First-principles data

Within PBEsol, ZrTiCN (No. 160) is found to have a resistivity ρ at 300 K of 14.1 μΩ cm. Within ωB97X, ordered GaP0.25As0.75 (No. 121) (on the lattice of Al4PAs3) is found to have a calculated bandgap energy of 5.61 eV. As measured, GaP0.25As0.75 (alloy, F-43m) has a band gap of 1.72 eV (film, photoluminescence). Within vdW-DF2, intermetallic Nb2Au3 (No. 71) is found to have a formation energy of -0.06 eV atom⁻¹. Be3HgTe4 (beryllium mercury telluride) (No. 215) was studied in LDA, where its cell volume per atom equals 24.2 Å^3/atom. intermetallic AlNb2MoW2 (No. 12) was studied in HSE06, where its formation energy equals 0.01 eV atom⁻¹. MgNi2In (P4/mmm) was studied in rev-vdW-DF2, where its calculated bandgap energy equals 0.00 eV. Within r²SCAN, Zn2Cd2Se3Te (No. 6) (+2.25% shear strain between [001] and [010]) is found to have a wavenumber of the lowest-lying optical phonon at the Brillouin zone centre (negative if imaginary) of 34.69 1/cm. MoZnInF6 (molybdenum zinc indium fluoride) (No. 149) was studied in HISS, where its total magnetic moment per atom equals 0.33 μB per atom.